First-principles data

Q: What does r2SCAN, of the electrons alone, at long wavelengths give for Mg2P2Se6 [R-3]?
A: The linear birefringence is 0.448 and the refractive index is 2.460.

Q: What does r2SCAN, static, by perturbation theory give for Rb2NbOCl5 [I4mm, tetragonal]?
A: The powder average of the second-order non-linear coefficient d at zero frequency is 1.33 pm/V and the maximum static SHG coefficient for parallel polarizations is 3.21 pm/V.

Task: estimate the r2SCAN meta-GGA result for cubic spinel ZnGa2O4.
Answer: electron effective mass m* 0.27 mₑ

Q: What does r2SCAN+rVV10 give for BaAgBr3 [Cmcm, orthorhombic]?
A: The static εr is 10.7.

Q: What does r2SCAN+U give for Li2CuCoO4 [Imma, orthorhombic]?
A: The E_form is -1.51 eV per atom.

Task: estimate the r2SCAN+D4 result for beta-Cu2HgI4.
Answer: ρ_calc 6.08 g/cm3 and E_compound − E_competing phases 6 meV/atom
Measurements on it find a density of 6.009 g/cm³.

Q: What does DD-RSH-CAM with spin-orbit coupling give for Rb2(N3)Br [I4/mmm]?
A: The computed bandgap is 7.69 eV.

Task: estimate the r2SCAN meta-GGA result for Sc2B3H [R-3m, rhombohedral].
Answer: E_form -0.83 eV per atom

Q: What does r2SCAN+U give for NaLiNiF6 [P312, trigonal]?
A: The bulk elastic modulus is 40 GPa.

Task: estimate the r2SCAN meta-GGA result for CaPd3PbS2 [R-3m].
Answer: ρ_calc 7.20 g/cm3, E_compound − E_competing phases 181 meV/atom, atomization energy per atom 4.11 eV per atom and DOS at EF 0.11 per eV per atom

Q: What does r2SCAN meta-GGA give for Ra2BaPt2 [R-3m, rhombohedral]?
A: The average volume per atom is 42.8 A^3/atom.

Task: estimate the r2SCAN meta-GGA result for NaReO4 [I-42m].
Answer: magnetic moment 0.00 μB per atom

Task: estimate the r2SCAN meta-GGA result for SrLaSe2 [P4/nmm].
Answer: average volume per atom 29.4 A^3/atom

Q: What does r2SCAN meta-GGA give for LuPd2Pt [P4/mmm, tetragonal]?
A: The ρ_calc is 14.57 g/cm3, the E_compound − E_competing phases is -5 meV/atom, the atomization energy per atom is 5.55 eV per atom and the DOS at EF is 0.51 per eV per atom.

Q: What does r2SCAN+rVV10 give for Na2Cu2S2Br [R-3m, rhombohedral]?
A: The photon-energy span of the optically clear window above the lowest-lying plasmon mode is 0.43 eV, the hyperbolic bandwidth is 0.52 eV, the CIELAB chroma is 6, the lightness L* is 37, the redness (a*) is 5 and the b* (yellowness/blueness) is -4.

Task: estimate the r2SCAN+D4 result for Mo2PoO8 [P-3m1, trigonal].
Answer: E_form -1.77 eV per atom

Q: What does r2SCAN meta-GGA give for GeF2 [P212121]?
A: The E_form is -2.18 eV per atom.
Measurements on it find a formation enthalpy of -157.3 kcal/mol, or -2.274 eV/atom (single crystal, 298 K, fluorine bomb calorimetry).

Task: estimate the r2SCAN with independent particles and HSE06's gap, where absorption reaches 1 per μm result for ReO3-type MoO3 [Pm-3m, cubic] (gap: HSE06, wavelength: 589, thickness: 500) (remark: by direct transitions alone, 1.10 eV above the indirect gap).
Answer: E(α = 1 μm⁻¹) 1.94 eV

Q: What does r2SCAN meta-GGA give for ε-HfH2?
A: The average volume per atom is 8.6 A^3/atom.
Experiment gives it a volume of 8.77 Å³/atom (diffraction).

Q: What does HSE06 hybrid DFT give for SbNS2Cl6 [Immm, orthorhombic]?
A: The computed minimum direct band gap is 2.62 eV.

Task: estimate the DFT (PBEsol) result for AcCuSi3 [I4mm, tetragonal].
Answer: ρ_calc 6.83 g/cm3 and DOS at EF 0.39 per eV per atom

Task: estimate the HSE06 hybrid DFT result for Cs2W3O9(TeO3) [P63, hexagonal].
Answer: computed bandgap 4.09 eV

Task: estimate the DD-r2SCANH with spin-orbit coupling result for Cs2ThO3 [C2/m].
Answer: minimum direct energy gap less the fundamental gap with the dielectric-dependent hybrid DD-r²SCANH 0.06 eV

Q: What does r2SCAN+rVV10 give for cubic CsSnCl3?
A: The computed Kane energy EP of the lowest direct interband transition is 9.54 eV.